## HfSiO4 in Cmmm, no. 65
HSE03 results
calculated band gap: 3.12 eV
experiment: HfSiO4 (amorphous): band gap 6.0 eV

## Sn3Si(11-20) surface in R3m, no. 160, 4.5 Å slab, dangling bonds saturated with H
GGA-PBE results
ionization potential (IP): 4.99 eV

## AlN in F-43m
WC results
calculated E_g (direct): 4.139 eV
experiment: AlN (F-43m): smallest direct gap 5.93 eV (film, spectroscopic ellipsometry)

## In5P4Sb in R3m, no. 160
vdW-DF-cx results
remark: doubtful: it includes the strain energy of another functional's geometry
ΔH_f: -0.12 eV per atom

## As2Se3 in C2/m, no. 12, 2D sheet, layer count 1
PBE0@PBE results
calculated band gap: 1.89 eV
experiment: bulk As2Se3 (amorphous): optical gap 1.76 eV (Tauc plot)

## Fe4Co in C2/c, no. 15
GGA-PBEsol results
ΔH_f: 0.01 eV per atom

## Hf5C2N3 in C2/m, no. 12, W substitutional on Hf (W(Hf)) (site 3 of 3), dopant: W, 10%
GGA-PBEsol results
unit-cell edge length a: 10.62 Å
b-axis length: 3.207 Å
lattice constant c: 7.822 Å
⟨d_NN⟩ (dopant site, 6-fold coordination): 2.262 Å
ΔV_atom/V_atom: -1.618 %

## Al2GeSiO7 in Cm, no. 8
GGA-PBEsol results
calculated E_g (direct): 3.668 eV

## PtS2 in P-3m1, no. 164, 2D sheet, 2-layer slab
GGA-PBE results
ionization potential (IP): 5.34 eV

## Fe2Co3Ni3 in Pmmm
PET-OMat-S (machine-learned potential) results
bulk modulus B: 179 GPa

## KCoMnAs2(1 0 0) surface in I-4m2, no. 119, slab thickness = 3.8 Å
GGA-PBEsol results
DOS near E_F (about ±0.2 eV): 0.504 states/eV per atom
spin polarisation in the vicinity of the Fermi level: -44.93 %
largest single-site spin moment (m_max): 3.151 Bohr magnetons

## alpha-TiCl3 in R-3
rev-vdW-DF2 results
net magnetization: 0.25 μ_B/atom